Simulation summary

## Ba(SCN)2 (I4cm)
r²SCAN results
volume per atom: 22.5 Å^3/atom
experiment: Ba(SCN)2 (C2/c): volume 21.29 Å³/atom (diffraction)

## radium barium copper arsenide (RaBaCu4As4) (P4/nmm, tetragonal)
r²SCAN results
E_form: -0.58 eV atom⁻¹

## Mn2Pd4InSn intermetallic (R-3m, rhombohedral)
r²SCAN results
volume per atom: 16.3 Å^3/atom

## ZrICl3 (Pc, monoclinic)
HSE06+D3 results
volume per atom: 30.9 Å^3/atom

## MoRu2Be intermetallic (Fm-3m, cubic)
GGA-PBE results
volumetric mass density: 9.64 g/cm3
energy above the convex hull of competing phases: 19 meV atom⁻¹
cohesive energy: 6.02 eV atom⁻¹
DOS at the Fermi level: 0.20 per eV per atom

## SmMnSbO (P4/nmm)
r²SCAN results
electron DOS mass: 4.26 m_e
m*e along the lightest axis: 2.31 m_e
largest principal value of the conduction-band effective mass tensor: 2.90 m_e
interband spacing to the next-higher band at the electron band edge: 0.00 eV
valence-band DOS effective mass: 2.98 m_e
effective hole mass mh* along the direction of smallest mass: 0.35 m_e

## zinc niobium fluoride (ZnNbF6) (Fm-3m, cubic)
r²SCAN results
remark: the magnetic order is undecided
maximum on-site magnetic moment: 0.48 Bohr magnetons
magnetization: 0.00 T
magnetic energy difference ΔE = E_other − EFM (lowest-energy other order): 0.0 meV per magnetic atom

## Mg3CaSi4P8 (P-4, tetragonal)
r²SCAN results
net spin moment: 0.00 μB/atom

## CuSi2P2 (I41/amd, tetragonal)
PBEsol, quasi-harmonic to first order results
orientationally averaged linear TEC α at room temperature (GGA-PBEsol): 3.3 ppm/°C
average linear thermal expansion coefficient from 300 to 1000 K calculated with PBEsol: 4.5 ppm/°C
average Grüneisen parameter at room temperature (PBEsol): 0.50
isochoric thermal pressure coefficient at room temperature calculated with the PBEsol functional: 0.97 MPa/K

## LuAsO4 (Cmcm, orthorhombic)
r²SCAN results
εs: 11.6

## LiHf2TiN4 (I-4m2)
PBEsol, Reuss's bound at 300 K results
Reuss-averaged bulk modulus at room temperature (PBEsol): 228 GPa

## lead sulfide (PbS) (C2/m, monoclinic)
r²SCAN results
E_form: -0.64 eV atom⁻¹
experiment: PbS (Fm-3m): formation enthalpy -100.4 kJ/mol (298 K)